{"formula": "KAlSe₂", "sg": "R3̄m", "xc": "LC-ωPBE", "computed smallest direct gap [eV]": 7.903}
{"formula": "NiVF6", "sg": "R-3", "xc": "BEEF-vdW", "remark": "not the ground state", "N(E) within ~0.2 eV of EF [states/eV per atom]": 0.695, "near-EF spin polarization [%]": 99.38, "maximum atom-resolved spin moment [μ_B]": 1.704}
{"formula": "Ti₄AuSiC₂", "sg": "P6̄m2", "xc": "PBEsol", "elastic constant C44 [GPa]": 89.29, "Hill-averaged Poisson ratio": 0.272, "longitudinal wave velocity of the polycrystalline aggregate [km s⁻¹]": 6.581, "aggregate shear-wave velocity VS [km s⁻¹]": 3.685, "Debye temperature derived from elastic moduli [K]": 518.6}
{"formula": "Ti₃Se₅Te", "sg": "P3m1", "xc": "rVV10", "frequency of the lowest Γ-point optical mode (negative values denote imaginary frequencies) [cm-1]": 22.33}
{"formula": "Sr2Sc2O5", "sg": "C2/m", "xc": "MACE-MPA-0 (machine-learned potential)", "remark": "without LO-TO splitting", "top zone-centre optical mode [cm-1]": 573}
{"formula": "Ta₅MoSi₂", "sg": "P4̄m2", "xc": "HSE06", "remark": "doubtful: it includes the strain energy of another functional's geometry", "E_form [eV/atom]": -0.37}
{"formula": "AgAuIn₂", "sg": "P3̄m1", "xc": "PBEsol", "V/N [Å³/atom]": 22.0}
{"formula": "Co₂AuCu", "sg": "P4/mmm", "xc": "r2SCAN", "N(E) within ~0.2 eV of EF [states/eV per atom]": 0.472, "mean Fermi speed [10⁵ m/s]": 4.678, "near-EF spin polarization [%]": -42.84, "maximum atom-resolved spin moment [μ_B]": 2.027}
{"formula": "β-gallium(III) oxide", "case": "biaxially strained by +1.2% in the (100) plane", "xc": "GFN1-xTB (tight binding)", "V/N [Å³/atom]": 11.3, "experiment": "unstrained Ga2O3 (C2/m): volume = 10.44 Å³/atom (273 K, diffraction)"}
{"formula": "Y₂ZnIn₃", "sg": "Cm", "xc": "r2SCAN", "N(E) within ~0.2 eV of EF [states/eV per atom]": 0.502, "Drude ħω_p (rms average over x, y and z) [eV]": 3.704, "bulk resistivity × MFP, directional mean [10⁻¹⁶ Ω m²]": 20.41}
{"formula": "Ti₂MnB₆", "sg": "R3̄m", "xc": "PET-OMat-S (machine-learned potential)", "bulk modulus [GPa]": 251}
{"formula": "Li2TiN2", "sg": "P-3m1", "case": "on the lattice of Li2HfN2", "xc": "LDA", "computed band gap [eV]": 0.99}